Computed values

SCAN gives the (100) surface plane of Ga3Al2As3Sb2 (I-4m2) (film thickness 4.2 Å) a VBM depth below vacuum of 5.19 eV. DFT-LDA predicts that the (11-20) surface of HfWN2 (P-6m2) (4.4 Å film) has a specific surface energy of 3.02 J/m2. HSE06@PBE predicts that the (0001) surface plane of GaP (R-3m) (film thickness 6.4 Å) has a VBM depth below vacuum of 5.32 eV. As measured, GaP (F-43m) has an ionisation energy of 5.86 eV. r2SCAN meta-GGA gives boron-site germanium in cristobalite-type BPO4 (sublattice concentration 1/5) a ΔE_sub of 5.02 eV. revPBE+D3(BJ) gives SeS2 (C2) (remark: doubtful) an effective mass of electrons of 0.29 m0. rSCAN predicts that the (010) surface plane of brookite TiO2 (Pbca) (film thickness 13.8 Å) has a VBM depth below vacuum of 8.22 eV. Experiment gives TiO2 (anatase, I41/amd) an ionisation energy of 7.3 eV (valence band maximum relative to vacuum). r2SCAN+SOC gives Mo5B6 (Cmmm) a D(E) averaged from about 0.4 eV below to about 0.4 eV above EF of 0.378 states/eV per atom. DFT (PBE) predicts that a neutral native oxygen interstitial in Li2TaNbO6 (R3) (40 atoms per supercell) has a calculated widest band gap in the vicinity of the Fermi level of 2.916 eV and a calculated HOMO-LUMO energy gap ΔEHL of 2.916 eV. PBE+D3(BJ) predicts that a neutral oxygen vacancy defect (site 1 of 6) in MgCdZn4O6 (P3m1) (36-atom supercell, referenced to the pure elements) (remark: doubtful: it includes the strain energy of another functional's geometry) has an E_f of 1.13 eV. PBE+D3(BJ) predicts that a 2D form of WS2 (P63/mmc) (3L) has an energy of cleavage of 0.58 J/m2. DFT-LDA predicts that the (100) surface plane of MnP-type NiSi (Pnma) (film thickness 7.7 Å) has a work function φ of 5.06 eV. Measurements on NiSi (Pnma) find a work function of 4.82 eV. HSE06@PBE predicts that Cs4BiNbBr3Cl9 (Cm) has a calculated band-gap energy of 1.79 eV. DFT (PBEsol) gives AlB2-type ScB2 (P6/mmm) an average volume per atom of 9.8 Å^3/atom. In experiments on it, the volume is 10.08 Å³/atom (diffraction). TPSS predicts that Li3PSe4 (I-42m) (remark: doubtful: it includes the strain energy of another functional's geometry) has an E_form of -0.80 eV/atom. HSE06@PBE predicts that the (11-20) surface of delafossite AgInO2 (R-3m) (9.9 Å film) has a calculated band-gap energy of 1.58 eV. Experiment gives bulk AgInO2 (3-layer polytype, R-3m) a band gap of 2.05 eV (powder, diffuse reflectance). DFT (PBEsol) predicts that a (10-10)-oriented film of NbN (~10 Å thick, outermost Nb replaced by In) has a calculated band-gap energy of 0.00 eV.